Simulation summary

In experiments on Ni0.5Mn0.5Al (alloy, Pm-3m), the saturation moment per atom is 0.385 μB (4 K, vibrating sample magnetometry). According to r2SCAN, MnNiAl2 (P4/mmm) has a net spin moment of 0.64 μ_B/atom.